Computed values

Co$_2$BeAl (space group #225) by r2SCAN → minimum over directions of the r2SCAN phonon-limited resistivity ρ at 300 K 3.47 uOhm cm, resistivity anisotropy ρ$_{max}$/ρ$_{min}$ (r2SCAN) 1, phonon-limited resistivity at 77 K from the Ziman formula (r2SCAN) 0.30 uOhm cm, phonon-limited temperature coefficient of resistivity α (r2SCAN, 300 K) 0.421 % per K, Drude momentum relaxation time at T = 300 K calculated with r²SCAN 41.9 fs, r2SCAN plasma frequency 5.81 eV
SrGa$_2$H$_2$ (space group #164) by r2SCAN → D$_{calc}$ 4.86 g cm⁻³, energy above the lowest-energy combination of other phases -74 meV/atom, cohesive energy 2.94 eV atom⁻¹, DOS at the Fermi level 0.03 per eV per atom
wakefieldite (YVO$_4$), temperature: 300 by Boltzmann equation in r2SCAN → average lattice thermal conductivity at 300 K (r2SCAN) 9.2 W/(m·K), r2SCAN BTE phonon thermal conductivity κ$_{ph}$ in the direction of poorest heat conduction at 300 K 8.13 W/(m·K), κ$_L$,max/κ$_L$,min at 300 K (r2SCAN, BTE) 1.39, average phonon broadening relative to mode frequency at 300 K from the BTE with the r2SCAN functional 1.9 %, relative coherence contribution to the lattice thermal conductivity at 300 K (BTE, r2SCAN) 5 % [experiment: thermal conductivity 9.5 W/(m K) (single crystal, along c, undoped, approximate literature average)]
CaB$_2$O$_4$-I by r2SCAN → cell volume per atom 11.0 Å³/atom [experiment: volume 10.98 Å³/atom (diffraction)]
PbICl (space group Pnma) by r2SCAN+rVV10 → lowest optical phonon frequency at Γ 13 cm-1, highest zone-centre vibrational frequency including the LO shift 204 cm-1, smallest eigenvalue of the total (electronic + ionic) static dielectric tensor 45.95
Li$_3$Hg (space group #225) by r2SCAN → α$_{sol}$ (flat surface) 14 %, quasi-static Q$_{LSPR}$ (−ε$_1$/ε$_2$) at 555 nm 4.90, 555 nm reflectivity 90 %, light transmittance τ$_v$ of a layer of thickness 10 nm under daylight illumination 57 %, reflectance contrast between polarisations at 555 nm 0 points, ω$_p$,mid/ω$_p$,max (principal values) 1
alpha-FeSi$_2$ by r2SCAN → quasi-static Q$_{LSPR}$ (−ε$_1$/ε$_2$) at 633 nm 0.00, 633 nm reflectivity 44 %, reflectance contrast between polarisations at 633 nm 18 points, ω$_p$,mid/ω$_p$,max (principal values) 0.85
NaTl3Se4 (space group I422) by r2SCAN → optical permittivity ε$_{opt}$ 9.95